Computed values

r²SCAN, with independent particles run on CaTa2B6 (space group Immm) finished: thin-film extinction coefficient (k) at λ = 365 nm = 2.02, n (film, λ = 365 nm) = 2.52
r2SCAN run on TiWRe (space group Cmcm) finished: average volume per atom = 15.4 Å^3/atom
r2SCAN run on MgBe2Se3 (space group Cmc21) finished: shear modulus of elasticity = 36 GPa, modulus of elasticity in tension = 91 GPa
r2SCAN run on ditungsten trinitride (W2N3) (space group Cm) finished: visible light transmittance of a film 200 nm thick = 0.00 %, −Re(ε)/Im(ε) at a wavelength of 555 nm = 0.00, reflectivity R(λ = 555 nm) = 42 %, reflectivity difference ΔR between polarisations at λ = 555 nm = 7 points
r2SCAN run on A15 Ti3Pt, (2 1 1)-oriented surface finished: electron work function = 3.69 eV
PBEsol, with HSE06's band energies run on Be2GeSiP4 (space group I-4) finished: product of the electron mobility and the 3/2 power of the relative DOS effective mass = 180 cm²/Vs, μe along c = 680 cm²/Vs
Meep, on r²SCAN run on VAl2 (space group I41/amd), gap: HSE06 finished: mask ΔBF between two pitches = 8.8 nm, dense-line contrast of the mask = 91.3 %
r²SCAN+rVV10 run on rock-salt strontium sulphide (space group Fm-3m) finished: magnetic moment = 0.00 μB per atom
r2SCAN run on Ca5Al9 (space group R-3m) finished: density ρ = 2.34 g/cm^3, energy above the lowest-energy combination of other phases = 11 meV/atom, atomisation energy per atom = 3.39 eV atom⁻¹, density of states at the Fermi energy = 0.45 per eV per atom
r2SCAN run on Sn2SeS (space group P21/m), (012) surface finished: surface energy = 0.17 J m⁻²
r2SCAN run on SrNi2Ge2 (space group I4/mmm), NSP calculation finished: theoretical energy gap = 0.00 eV [experiment: SrNi2Ge2 (ThCr2Si2 type, I4/mmm): band gap 0 eV (a metal, no gap)]
Boltzmann equation in r²SCAN run on Y2ZrO5 (space group P21/c), temperature: 300 finished: Tr(κL)/3 (r2SCAN, T = 300 K) = 1.75 W m⁻¹ K⁻¹, smallest eigenvalue of the κL tensor at 300 K (r2SCAN-BTE) = 1.42 W m⁻¹ K⁻¹, r2SCAN Boltzmann-transport lattice thermal conductivity anisotropy (highest/lowest direction) at 300 K = 1.50, ⟨Γ/ω⟩ (phonon BTE, r2SCAN, 300 K) = 6.98 %, fraction of the phonon thermal conductivity carried by interband tunneling at 300 K (r2SCAN BTE) = 46.37 %
r2SCAN run on AlTa4Te8 (space group F-43m) (remark: the magnetic order is undecided) finished: magnetic moment = 0.05 μB per atom
r2SCAN run on Zn3Mn9O16 (space group P-4m2) (remark: without LO-TO splitting) finished: ω_max(Γ) = 670 1/cm
r2SCAN run on MgAg6In2 (space group P42/mnm) finished: density ρ = 9.02 g/cm^3, energy above the lowest-energy combination of other phases = 15 meV/atom, atomisation energy per atom = 2.72 eV atom⁻¹, density of states at the Fermi energy = 0.27 per eV per atom
r2SCAN run on Er2PtAu (space group Pmc21) finished: ΔHf = -1.22 eV atom⁻¹
r2SCAN run on Tl2TiS4 (space group Pbca) finished: shear modulus of elasticity = 11 GPa, modulus of elasticity in tension = 30 GPa
r²SCAN+U run on CaMn2O4 (space group Pbcm) (remark: without scattering by spins) finished: κph,a (300 K, r2SCAN+U BTE) = 5.15 W m⁻¹ K⁻¹, r2SCAN+U phonon thermal conductivity in the b direction at 300 K from the Boltzmann transport equation = 5.30 W m⁻¹ K⁻¹, κph ∥ c (300 K, BTE, r2SCAN with Hubbard U) = 7.48 W m⁻¹ K⁻¹, maximum directional κL at 300 K from the r2SCAN+U phonon Boltzmann transport equation = 7.48 W m⁻¹ K⁻¹, κl,avg (300 K, isotopically pure, BTE, r²SCAN+U) = 6.01 W m⁻¹ K⁻¹
r²SCAN with spin-orbit coupling run on Rb4NaTa5O15 (space group Pm) finished: r2SCAN spin splitting at the valence band maximum = 0.000 meV, VBM k-linear spin-splitting strength (r2SCAN+SOC) = 0.01 eV Å, Rashba contribution to the spin texture at the valence band edge (r2SCAN) = 0.00 %, spin splitting at the bottom of the conduction band with the r2SCAN meta-GGA = 0.000 meV, linear spin-splitting coefficient at the conduction band minimum (r2SCAN) = 0.17 eV Å
r2SCAN run on C40 niobium disilicide (space group P6222) finished: bulk elastic modulus = 184 GPa [experiment: bulk modulus 191.5 GPa (single crystal, resonant ultrasound spectroscopy)]
r²SCAN+rVV10 run on Sc3P (space group Pnma) finished: density ρ = 3.36 g/cm^3, energy above the lowest-energy combination of other phases = -4 meV/atom, atomisation energy per atom = 4.95 eV atom⁻¹, density of states at the Fermi energy = 0.53 per eV per atom
r2SCAN run on TCNE (C6N4) (space group P42/mnm), (1 0 0)-oriented surface finished: surface energy = 0.07 J m⁻²
r2SCAN run on UNi4Pt (space group F-43m), (1 0 0)-oriented surface finished: surface energy = 2.33 J m⁻²
r²SCAN+U run on pyrochlore Mn2In2O7 finished: maximum magnetic moment on an individual atom = 2.68 μB, saturation magnetization = 0.61 T, ferromagnetic stabilization energy relative to the lowest competing magnetic order = 13 meV per magnetic atom